Compound; Space group; System; Theory; Remark; Result; observed
Ru2MoW; No. 65; -; HSE12; -; computed bandgap energy 0.00 eV; -
Al4Ir; No. 166; -; r²SCAN; -; V/N 15.3 Å³/atom; -
RhScAl2S6; R-3; -; PET-OMat-S (machine-learned potential); -; "Hill shear modulus 46.79 GPa; Hill-averaged Young's modulus 116.9 GPa; elastic stiffness coefficient c11 142.3 GPa; elastic stiffness coefficient c12 49.00 GPa; elastic stiffness coefficient c13 47.81 GPa; elastic stiffness coefficient c33 126.8 GPa"; -
BiAlO4; No. 65; -; HSE06; -; computed bandgap energy 1.38 eV; -
InAl3N2As2; P3m1; -; MACE-MPA-0 (machine-learned potential); -; V/N 17.8 Å³/atom; -
BaSiO3; R-3m; -1.2% biaxial strain in the (11-20) plane; GGA-PBEsol; -; "lowest zone-center optical phonon frequency (negative if imaginary) 112.9 cm-1; average ε∞ 3.986; mean long-wavelength refractive index 1.996"; unstrained BaSiO3 (P212121): refractive index 1.67
MgCa4S5; No. 71; -; MS-PBEl; -; V/N 22.8 Å³/atom; -
CdBe2Mg3Te6; No. 8; -; PET-OMat-S (machine-learned potential); -; ΔEf -0.59 eV per atom; -
bcc Ta; -; +1% [001] uniaxial strain; r²SCAN; -; V/N 18.1 Å³/atom; unstrained Ta (Im-3m): volume 18.01 Å³/atom (diffraction)
GaIn2As2Sb; No. 164; sheared by +3.38% between the [0001] and [1-100] axes; r²SCAN; -; "mean NN distance 2.764 Å; shortest Sb–X distance (X in the first shell) 3.010 Å; largest Sb–ligand distance in the first coordination shell 3.113 Å"; -
AuZnRbS2; No. 67; -; MACE-MPA-0 (machine-learned potential); -; lowest zone-center optical phonon frequency (negative if imaginary) 18.90 cm-1; -
ReIr3; P63/mmc; -; RPA@r2SCAN; -; ΔEf -0.14 eV per atom; -
SnMnLi2Se4; No. 82; biaxial ε∥ = -3%, (001) plane; HSE06; -; magnetic moment per atom 0.00 Bohr magnetons per atom; -
ZrNiGe; P-62m; -; LDA; -; near-Fermi-level density of states (DOS, window half-width ≈ 0.2 eV) 0.551 states/eV per atom; -
Te4Sb3AsCl4; No. 8; biaxial ε∥ = -1%, (001) plane; DD-RSH-CAM; -; computed Eg^dir 1.259 eV; -
N2S3O; No. 9; P = 8 GPa; HSE06+D3(BJ); -; computed bandgap energy 2.70 eV; -
NaLiSc2Se4; I-4; -; GGA-PBEsol; without LO-TO splitting; highest Γ-point phonon frequency 289 cm-1; -
Cd3BeTe4; No. 38; -; GGA-PBEsol; -; "lowest zone-center optical phonon frequency (negative if imaginary) 24.15 cm-1; average lattice thermal conductivity at 300 K 3.579 W/(m K); isotropic average of the lattice thermal conductivity tensor at 300 K in the absence of isotopic disorder 3.640 W/(m K)"; -
AgCu3LuMg; No. 160; -; GGA-PBEsol; -; V/N 15.8 Å³/atom; -
BaSrCa2S4; Cmmm; -; GGA-PBEsol; doubtful; conduction-band effective mass 0.41 m_e; -
GaScCa; No. 129; -; HSE12s+SOC; -; V/N 26.9 Å³/atom; -
ScInN2; P4/nmm; -; HSE06; doubtful: it includes the strain energy of another functional's geometry; ΔEf -0.92 eV per atom; -
RhCoTa10; No. 139; -; HSE06; -; "near-Fermi-level density of states (DOS, window half-width ≈ 0.4 eV) 0.692 states/eV per atom; maximum zone-centre vibrational frequency of the computational cell 193.9 cm-1; formation energy referenced to the P4/mmm phases of Ta5Rh and Ta5Co 6.568 meV per atom"; -
Hf3CN2; No. 71; -; OFR2; -; ΔEf -1.77 eV per atom; -